{"formula": "Fe₃Co₈NiPd", "sg": "Cm, monoclinic", "xc": "SCAN+rVV10", "magnetic moment per atom [Bohr magnetons per atom]": 1.8}
{"formula": "CrSiTe₃", "sg": "R3̄, rhombohedral", "xc": "DFT-HSE06", "magnetic moment per atom [Bohr magnetons per atom]": 0.6, "measured": "saturation moment per atom = 0.56 μB (single crystal, 2 K, vibrating sample magnetometry)"}
{"formula": "Mn₆GeSi", "sg": "Pm3̄, cubic", "xc": "DFT-PBEsol", "magnetic moment per atom [Bohr magnetons per atom]": 0.5}
{"formula": "GdBiO4", "sg": "P21/c", "case": "(001) surface, 11.6 Å film", "xc": "DFT-HSE06", "magnetic moment per atom [Bohr magnetons per atom]": 1.2}
{"formula": "RbMnVCl₆(112̄0) surface", "sg": "P312, trigonal", "case": "12.6 Å thin film", "xc": "DFT-HSE06", "magnetic moment per atom [Bohr magnetons per atom]": 0.8}
{"formula": "ZrFePd₄", "sg": "F4̄3m, cubic", "xc": "LAK", "magnetic moment per atom [Bohr magnetons per atom]": 0.5}
{"formula": "Fe₂PtAu", "case": "slab cut parallel to the (110) plane, thickness of about 8 Å, with substitution of the outermost Au by Ag", "xc": "DFT-PBEsol", "magnetic moment per atom [Bohr magnetons per atom]": 1.6}
{"formula": "Ta8Zn", "case": "(110) film, about 14 Å thick, with Ti for the outermost Ta", "xc": "DFT-PBEsol", "magnetic moment per atom [Bohr magnetons per atom]": 0.2}
{"formula": "B1 NpSe(110) surface", "case": "10.1 Å thin film", "xc": "DFT-PBEsol", "magnetic moment per atom [Bohr magnetons per atom]": 2.2}
{"formula": "YFeSi", "sg": "P4/nmm", "case": "(100) surface, 10.0 Å film", "xc": "BEEF-vdW", "magnetic moment per atom [Bohr magnetons per atom]": 0.2}
{"formula": "CuFeSb(112̄0) surface", "sg": "R3m, rhombohedral", "case": "8.1 Å thin film", "xc": "DFT-PBEsol", "magnetic moment per atom [Bohr magnetons per atom]": 0.8}
{"formula": "Mn₂Fe₄Ni(112̄0) surface", "sg": "R3̄m, rhombohedral", "case": "4.8 Å thin film", "xc": "DFT-PBEsol", "remark": "doubtful", "magnetic moment per atom [Bohr magnetons per atom]": 0.5}
{"formula": "ScZr₄Co₅", "sg": "P4/mmm, tetragonal", "xc": "DFT-HSE06", "magnetic moment per atom [Bohr magnetons per atom]": 0.4}
{"formula": "FePt₂", "sg": "I4/mmm, tetragonal", "xc": "MS-B86bl", "magnetic moment per atom [Bohr magnetons per atom]": 1.2}
{"formula": "beta1-K₂UF₆(101̄0) surface", "case": "22.7 Å thin film", "xc": "DFT-HSE06", "magnetic moment per atom [Bohr magnetons per atom]": 0.2}
{"formula": "RhCo(101) surface", "sg": "I4₁/amd, tetragonal", "case": "13.0 Å thin film", "xc": "HSE12s", "magnetic moment per atom [Bohr magnetons per atom]": 1.7}
{"formula": "Co₂NiAl₃(112̄0) surface", "sg": "P3m1, trigonal", "case": "5.4 Å thin film", "xc": "DFT-r2SCAN", "magnetic moment per atom [Bohr magnetons per atom]": 0.6}
{"formula": "BaTb₂PdO₅", "sg": "P4/mbm, tetragonal", "xc": "DFT-HSE06", "magnetic moment per atom [Bohr magnetons per atom]": 1.3}
{"formula": "UPtGa", "sg": "P6̄2m, hexagonal", "xc": "DFT (LDA)", "magnetic moment per atom [Bohr magnetons per atom]": 0.6, "measured": "saturation moment per atom = 0.4 μB (Fe2P type, polycrystal, 4.2 K, spontaneous moment)"}
{"formula": "Sc4FeCo3", "case": "(100) film, about 9 Å thick ({110} on the underlying cubic axes), with Ir for the outermost Co", "xc": "DFT-HSE06", "magnetic moment per atom [Bohr magnetons per atom]": 0.3}
{"formula": "Sc₃RuCo₂Sn₃(101̄0) surface", "sg": "P6̄2m, hexagonal", "case": "6.4 Å thin film", "xc": "vdW-DF2", "magnetic moment per atom [Bohr magnetons per atom]": 0.0}
{"formula": "Co2PtNi2", "case": "(110) film, about 7 Å thick (on the ordered crystal's own axes), with Pd for the outermost Pt", "xc": "BEEF-vdW", "magnetic moment per atom [Bohr magnetons per atom]": 1.0}
{"formula": "MnPd2Ga", "sg": "I4/mmm", "xc": "vdW-DF2", "magnetic moment per atom [Bohr magnetons per atom]": 1.0}
{"formula": "Yb₂CoNi₃Si₄", "sg": "C222, orthorhombic", "xc": "DFT-PBEsol", "magnetic moment per atom [Bohr magnetons per atom]": 0.1}
{"formula": "ScMnGe", "sg": "P4/nmm, tetragonal", "xc": "DFT (LDA)", "magnetic moment per atom [Bohr magnetons per atom]": 0.7}
{"formula": "TiMnS4", "sg": "P2/m", "xc": "HSE12s", "magnetic moment per atom [Bohr magnetons per atom]": 0.5}
{"formula": "MnS₅F", "sg": "P1, triclinic", "case": "ultrathin sheet, 1 monolayer", "xc": "r²SCAN+rVV10", "magnetic moment per atom [Bohr magnetons per atom]": 0.5}
{"formula": "Ru2CoNi2Al3", "sg": "R3m", "case": "(11-20) surface, 10.2 Å film", "xc": "r²SCAN+rVV10", "magnetic moment per atom [Bohr magnetons per atom]": 0.4}
{"formula": "Pt4NiCu5", "sg": "C2/m", "xc": "optPBE-vdW", "magnetic moment per atom [Bohr magnetons per atom]": 0.0}
{"formula": "Mo2VSe6", "sg": "Cm", "case": "sheet, 2 layers", "xc": "BEEF-vdW", "magnetic moment per atom [Bohr magnetons per atom]": 0.1}
{"formula": "K₂MnI₅(100) surface", "sg": "I4mm, tetragonal", "case": "4.2 Å thin film", "xc": "HISS", "magnetic moment per atom [Bohr magnetons per atom]": 0.5}
{"formula": "MgCrF₆(112̄0) surface", "sg": "P312, trigonal", "case": "9.6 Å thin film", "xc": "DFT-PBEsol", "magnetic moment per atom [Bohr magnetons per atom]": 0.2}